Simulation summary

formula	space group	case	functional	remark	result	experiment
Mg$_3$AgZn$_2$ intermetallic	P4/mmm	-	WC	-	product of resistivity and electron mean free path along the c direction 11.22 10⁻¹⁶ Ω m²	-
Fe2CoGe	P4/mmm	+0.5% biaxial strain in the (100) plane	HISS	-	net spin moment 2.01 μB/atom	unstrained Fe2CoGe (F-43m): saturation moment per atom 1.35 μB (polycrystal, 5 K, SQUID magnetometry at 5 T)
SrMgNI	P6$_3$mc	-	PBEsol	-	harmonic mean of the directional hole effective masses 0.437 m0; G$_{Hill}$ 26.48 GPa; modulus of elasticity (Hill average) 68.68 GPa; stiffness matrix element C11 106.4 GPa; stiffness matrix element C12 45.51 GPa	-
Te$_3$SeO$_8$	C2	-	PBEsol	-	ε$_s$ 40.7	-
ZnHg$_3$Te$_4$ (zinc mercury telluride)	R3m	-	BEEF-vdW	-	calculated band-gap energy 0.00 eV	-
CaCd$_2$Zn$_2$Te$_5$ (calcium cadmium zinc telluride)	R3m	uniaxial [0001] strain of -1.5%	HSE06	-	a-axis lattice constant 4.573 Å; lattice constant c 56.50 Å; theoretical density 5.032 g cm⁻³; mean distance to the closest neighbouring atom 2.749 Å; min. Ca–1NN distance 2.964 Å; maximum first-shell bond length around calcium 3.083 Å	-
S1 Se1 Sn2 Te2	P3m1	-1% (0001) biaxial strain	optB86b-vdW	-	calculated band-gap energy 0.00 eV	-
Si$_2$TeS$_3$	Cm	-	RPA@r²SCAN	doubtful: the cell and its end members may not have kept one structure	formation energy referenced to the Ibam phases of SiS$_2$ and SiTe$_2$ 28.04 meV/atom	-